- tetragonal InNbO<sub>4</sub> (I-4m2): PET-OMat-S+D3(BJ) (machine-learned potential) mean atomic volume 14.3 A^3/atom; vs expt.: InNbO4 (P2/c): volume 11.96 Å³/atom (diffraction)
- cubic KSrHgP (F-43m): DFT (r2SCAN) mean atomic volume 28.4 A^3/atom
- hexagonal V<sub>2</sub>CGa (P6<sub>3</sub>/mmc): DFT (LDA) electronic DOS in a window of about ±0.2 eV centered on the Fermi energy 0.578 states/eV per atom
- cubic Fe<sub>3</sub>Ge (Pm-3m), (001) in-plane biaxial strain of -0.8%: mBEEF magnetic moment per atom 1.88 Bohr magnetons per atom; vs expt.: unstrained Fe3Ge (cubic, Pm-3m): saturation moment per atom 1.65 μB
- tetragonal ZrAu<sub>2</sub> (I4/mmm): DFT-PBEsol mean atomic volume 18.3 A^3/atom
- Cd2SiTe4 (I-42m): r2SCAN+D3(BJ)-ATM hole effective mass (harmonic mean over directions) 0.517 m_e
- tetragonal Li<sub>2</sub>UO<sub>4</sub> (I4/mmm): DFT-PBEsol (remark: without LO-TO splitting) top zone-centre optical mode 764 cm⁻¹
- CrB-type CaSi: PET-OMAD-S (machine-learned potential) (remark: without LO-TO splitting) top zone-centre optical mode 381 cm⁻¹; vs expt.: CaSi (Cmcm): highest zone-centre phonon 355.9 cm⁻¹ (film, micro-Raman at room temperature)
- rhombohedral Al<sub>2</sub>AuZn<sub>3</sub> (R-3m), lattice fixed to that of Mg<sub>2</sub>AuZn<sub>3</sub>: DFT (r2SCAN) c-axis resistivity–mean free path product 6.668 10⁻¹⁶ Ω m²
- rhombohedral Ca<sub>2</sub>SSe (R-3m), (0001) in-plane biaxial strain of +1.5%: DFT-PBEsol computed lowest direct band-gap energy E<sub>dir</sub> 2.864 eV
- cubic Cu<sub>3</sub>Ni (Fm-3m), lattice fixed to that of Cu<sub>3</sub>Al: OFR2 magnetic moment per atom 0.00 Bohr magnetons per atom
- orthorhombic Ni<sub>6</sub>FeSb (Cmmm): DFT (LDA) electronic DOS in a window of about ±0.2 eV centered on the Fermi energy 0.976 states/eV per atom, DOS spin polarization near E<sub>F</sub> -28.78 %, maximum local spin moment 2.706 μB